Calculated properties

Calculations on MgCuZn₂Se₄ (space group I4̄2m, No. 121) ([100] axis strained uniaxially by +2%) with PET-OMat-S (machine-learned potential) yield a volume of 24 Å³/atom.
With PET-OMat-S (machine-learned potential), we obtain for W₂RuAg (space group P4/mmm, No. 123) a volume of 16 Å³/atom.
With evGW0@r²SCAN, we obtain for InGa3BP5 (space group R3m) (-1.5% biaxial strain in the (11-20) plane) a calculated smallest direct gap of 0.918 eV.
With optPBE-vdW, we obtain for HfPt₂Se₆ (space group C2/m, No. 12) a volume of 24 Å³/atom.
Calculations on VRh (space group Cmmm, No. 65) ([010] axis strained uniaxially by -0.75%) with vdW-DF3-opt2 yield a calculated band gap of 0.0 eV.
Calculations on Sc₄IrCo (space group P4/mmm, No. 123) with PBEsol yield a magnetic moment of 0.1 μB/atom.
Calculations on kawazulite (Bi₂Te₂Se) ([112̄0] axis strained uniaxially by +4.5%) with rVV10 yield a volume of 34 Å³/atom.
Calculations on Ta2Ti2WRu3 (space group P4mm) with r²SCAN yield a lattice constant a of 3.135 Å, a lattice constant c of 12.57 Å, a density of 12.70 g/cm³ and a mean distance to the nearest neighbour of 2.692 Å.
With r²SCAN, we obtain for hexagonal SrNiO₃ (under 9 GPa) (remark: doubtful: two programs disagree under PBEsol) a reflectance at 589 nm of 35.75 %, a refractive index at 589 nm of 3.940, an extinction coefficient at 589 nm of 0.353 and an extinction coefficient at 193 nm of 0.838.
Calculations on Sn3Si3C4Ge2 (space group P3m1) (at 4 GPa) with r²SCAN+rVV10 yield a change in volume of -4.048 %.
With r²SCAN, we obtain for Cd₈SeTe₇ (space group Pmm2, No. 25) (fixed Hg₈SeTe₇ cell) a mean distance to the nearest neighbour of 2.805 Å and a mean distance from the Cd site to its 4 nearest neighbours of 2.829 Å.
Calculations on TaCu₅ (space group C2/m, No. 12) with r²SCAN yield a calculated band gap of 0.0 eV.
With r²SCAN, we obtain for Cs₂CdClI₃ (space group Immm, No. 71) a shear modulus (Hill average) of 5.04 GPa, a Young's modulus (Hill average) of 13.57 GPa, a Poisson's ratio (Hill average) of 0.345, a longitudinal speed of sound in a polycrystal of 2.234 km/s and a transverse speed of sound in a polycrystal of 1.087 km/s.
Calculations on C₁₄H₁₄I₂N₂OZn (space group P1̄, No. 2) with HSE06+D3 yield a calculated band gap of 2.9 eV.
Calculations on Pb₂Sn₂SeS₃ (space group I4/mmm, No. 139) with WC (remark: doubtful: it includes the strain energy of another functional's geometry) yield a formation energy of -0.6 eV/atom.
With PBEsol, we obtain for Ti4AlN3 (space group P63/mmc) a volume of 11 Å³/atom. In the lab, Ti4AlN3 (P63/mmc) shows a volume of 11.33 Å³/atom (diffraction).
Calculations on Ru₅NiSi₆ (space group C2/m, No. 12) with vdW-DF-cx yield a density of states within about 0.4 eV of the Fermi level of 0.429 states/eV per atom.
Calculations on Sb₂S₇ (space group P1̄, No. 2) (-1% biaxial strain parallel to (001)) with PBE0 yield a calculated band gap of 2.7 eV.
Calculations on SrRu2Sn2 (space group I4/mmm) with r²SCAN yield a density of states within about 0.2 eV of the Fermi level of 0.399 states/eV per atom.
Calculations on Li₂CdSn (space group F4̄3m, No. 216) with r²SCAN yield a calculated band gap of 0.0 eV.
Calculations on TiCrPd₄ (space group C2/m, No. 12) with PBEsol (remark: not the ground state) yield a mean distance from the Cr site to its 12 nearest neighbours of 2.720 Å.
Calculations on Pt₂PdNiSi₄ (space group Pm, No. 6) with r²SCAN yield a lattice constant a of 5.456 Å, a lattice constant b of 3.518 Å, a lattice constant c of 5.941 Å, a density of 9.724 g/cm³, a mean distance to the nearest neighbour of 2.374 Å and a β of the conventional cell of 90.06 °.
Calculations on FePd₈ (space group I4/mmm, No. 139) with SevenNet-0 (machine-learned potential) (remark: without LO-TO splitting) yield a highest zone-center phonon of 176 cm-1.
Calculations on Mg4SnSe5 (space group R-3m) with HSE06 yield an electron effective mass of 0.27 m_e.